Simulation summary

GeV4Se4S4 in F-43m by r2SCAN → electric field gradient V_zz at Ge -0.17 ×10²¹ V/m², asymmetry parameter η of the Ge EFG tensor 0.00, magnitude of the Ge quadrupole coupling constant 0.815 MHz, highest nuclear quadrupole resonance frequency of germanium 0.136 MHz, electric field gradient V_zz at V 2.73 ×10²¹ V/m², asymmetry parameter η of the V EFG tensor 0.49
CsNaHgTe₂ in I-4m2 by r2SCAN+rVV10 → electric field gradient V_zz at Cs 0.22 ×10²¹ V/m², asymmetry parameter η of the Cs EFG tensor 0.00, magnitude of the Cs quadrupole coupling constant 0.019 MHz, highest nuclear quadrupole resonance frequency of cesium 0.004 MHz, electric field gradient V_zz at Na -0.25 ×10²¹ V/m², asymmetry parameter η of the Na EFG tensor 0.00
InGa₂Sn in P4/mmm by r2SCAN → electric field gradient V_zz at In -1.24 ×10²¹ V/m², asymmetry parameter η of the In EFG tensor 0.00, magnitude of the In quadrupole coupling constant 23.2 MHz, highest nuclear quadrupole resonance frequency of indium 3.87 MHz, electric field gradient V_zz at Ga -1.74 ×10²¹ V/m², asymmetry parameter η of the Ga EFG tensor 0.36
FeCoAlB₂ in Amm2 by r2SCAN → electric field gradient V_zz at Al -0.84 ×10²¹ V/m², asymmetry parameter η of the Al EFG tensor 0.49, magnitude of the Al quadrupole coupling constant 2.97 MHz, highest nuclear quadrupole resonance frequency of aluminum 0.853 MHz
TaAu in P4/nmm by r2SCAN → electric field gradient V_zz at Ta 3.32 ×10²¹ V/m², asymmetry parameter η of the Ta EFG tensor 0.00, magnitude of the Ta quadrupole coupling constant 255 MHz, highest nuclear quadrupole resonance frequency of tantalum 54.6 MHz
Ba₄Ta₂WO₁₂ in R3m by r2SCAN → electric field gradient V_zz at W 14.7 ×10²¹ V/m², asymmetry parameter η of the W EFG tensor 0.00
CaLaIr₂Al in Imm2 by r2SCAN → electric field gradient V_zz at Ca -3.26 ×10²¹ V/m², asymmetry parameter η of the Ca EFG tensor 0.43, magnitude of the Ca quadrupole coupling constant 3.21 MHz, highest nuclear quadrupole resonance frequency of calcium 0.675 MHz, electric field gradient V_zz at La -12.1 ×10²¹ V/m², asymmetry parameter η of the La EFG tensor 0.41
Zr₈C₃Sb₂N₃ in P-3m1 by r2SCAN → electric field gradient V_zz at Sb -19.1 ×10²¹ V/m², asymmetry parameter η of the Sb EFG tensor 0.00, magnitude of the Sb quadrupole coupling constant 250 MHz, highest nuclear quadrupole resonance frequency of antimony 75.1 MHz
Li₂BaSiS₄ in I-42m by r2SCAN → electric field gradient V_zz at Li 0.174 ×10²¹ V/m², asymmetry parameter η of the Li EFG tensor 0.00, magnitude of the Li quadrupole coupling constant 0.168 MHz, highest nuclear quadrupole resonance frequency of lithium 0.084 MHz, electric field gradient V_zz at Ba -2.37 ×10²¹ V/m², asymmetry parameter η of the Ba EFG tensor 0.00
Sc₅SiS₄ in I4/m by r2SCAN → electric field gradient V_zz at Si 0.91 ×10²¹ V/m², asymmetry parameter η of the Si EFG tensor 0.00, electric field gradient V_zz at S 0.55 ×10²¹ V/m², asymmetry parameter η of the S EFG tensor 0.78, magnitude of the S quadrupole coupling constant 0.918 MHz, highest nuclear quadrupole resonance frequency of sulfur 0.504 MHz
Sc2Ni3Si in P63/mmc by r2SCAN → electric field gradient V_zz at Sc -0.04 ×10²¹ V/m², electric field gradient V_zz at Ni -1.50 ×10²¹ V/m², asymmetry parameter η of the Ni EFG tensor 0.56, magnitude of the Ni quadrupole coupling constant 5.89 MHz, highest nuclear quadrupole resonance frequency of nickel 3.10 MHz, electric field gradient V_zz at Si -0.57 ×10²¹ V/m²
CsAgSb2Cl8 in P-1 by r2SCAN+rVV10 → electric field gradient V_zz at Cs 1.04 ×10²¹ V/m², asymmetry parameter η of the Cs EFG tensor 0.76, magnitude of the Cs quadrupole coupling constant 0.086 MHz, highest nuclear quadrupole resonance frequency of cesium 0.017 MHz, electric field gradient V_zz at Ag -14.7 ×10²¹ V/m², asymmetry parameter η of the Ag EFG tensor 0.51
LiNbO3 in R3m by r2SCAN → electric field gradient V_zz at Li 0.089 ×10²¹ V/m², asymmetry parameter η of the Li EFG tensor 0.00, magnitude of the Li quadrupole coupling constant 0.086 MHz, highest nuclear quadrupole resonance frequency of lithium 0.043 MHz, electric field gradient V_zz at Nb 4.21 ×10²¹ V/m², asymmetry parameter η of the Nb EFG tensor 0.00; vs observed: LiNbO3 (R3c): quadrupole coupling 0.0552 MHz (for Li, for ⁷Li)
Tl2SrBr4 in C2/m by r2SCAN+rVV10 → electric field gradient V_zz at Tl 4.35 ×10²¹ V/m², asymmetry parameter η of the Tl EFG tensor 0.06, electric field gradient V_zz at Sr 3.56 ×10²¹ V/m², asymmetry parameter η of the Sr EFG tensor 0.05, magnitude of the Sr quadrupole coupling constant 26.2 MHz, highest nuclear quadrupole resonance frequency of strontium 4.37 MHz
Cd(C₄H₃N₂Cl)₂(SCN)₂ in P-1 by r2SCAN+rVV10 → electric field gradient V_zz at Cd -5.62 ×10²¹ V/m², asymmetry parameter η of the Cd EFG tensor 0.87, electric field gradient V_zz at S 20.8 ×10²¹ V/m², asymmetry parameter η of the S EFG tensor 0.23, magnitude of the S quadrupole coupling constant 34.9 MHz, highest nuclear quadrupole resonance frequency of sulfur 17.6 MHz
AgAu in Pmma by r2SCAN → electric field gradient V_zz at Ag 1.61 ×10²¹ V/m², asymmetry parameter η of the Ag EFG tensor 0.44
Cs₃Ce₂SnS₆ in C2/m by r2SCAN+rVV10 → electric field gradient V_zz at Sn -0.63 ×10²¹ V/m², asymmetry parameter η of the Sn EFG tensor 0.24
CuNbF₆ in P-31c by r2SCAN → electric field gradient V_zz at Cu -0.015 ×10²¹ V/m², asymmetry parameter η of the Cu EFG tensor 0.00, magnitude of the Cu quadrupole coupling constant 0.078 MHz, highest nuclear quadrupole resonance frequency of copper 0.039 MHz, electric field gradient V_zz at Nb -0.32 ×10²¹ V/m², asymmetry parameter η of the Nb EFG tensor 0.00
TlBeMnS₃ in Cmcm by r2SCAN → electric field gradient V_zz at Mn -1.11 ×10²¹ V/m², asymmetry parameter η of the Mn EFG tensor 0.62, magnitude of the Mn quadrupole coupling constant 8.83 MHz, highest nuclear quadrupole resonance frequency of manganese 2.49 MHz
SrRu₂Ge₂ in Fddd by r2SCAN → electric field gradient V_zz at Sr 6.31 ×10²¹ V/m², asymmetry parameter η of the Sr EFG tensor 0.62, magnitude of the Sr quadrupole coupling constant 46.5 MHz, highest nuclear quadrupole resonance frequency of strontium 7.51 MHz, electric field gradient V_zz at Ru 7.20 ×10²¹ V/m², asymmetry parameter η of the Ru EFG tensor 0.16
NaCuNiF6 in P-31c by r2SCAN+U → electric field gradient V_zz at F 10.5 ×10²¹ V/m², asymmetry parameter η of the F EFG tensor 0.94
Sr₂YMoO₆ in C2/m by r2SCAN+U → electric field gradient V_zz at Sr -3.45 ×10²¹ V/m², asymmetry parameter η of the Sr EFG tensor 0.08, magnitude of the Sr quadrupole coupling constant 25.4 MHz, highest nuclear quadrupole resonance frequency of strontium 4.24 MHz, electric field gradient V_zz at Y 4.26 ×10²¹ V/m², asymmetry parameter η of the Y EFG tensor 0.90
YIrIn₄ in Pmma by r2SCAN → electric field gradient V_zz at Y -6.50 ×10²¹ V/m², asymmetry parameter η of the Y EFG tensor 0.92
CaNbNi₁₀ in Pmmm by r2SCAN → electric field gradient V_zz at Ca 2.53 ×10²¹ V/m², asymmetry parameter η of the Ca EFG tensor 0.02, magnitude of the Ca quadrupole coupling constant 2.50 MHz, highest nuclear quadrupole resonance frequency of calcium 0.535 MHz, electric field gradient V_zz at Nb 11.8 ×10²¹ V/m², asymmetry parameter η of the Nb EFG tensor 0.19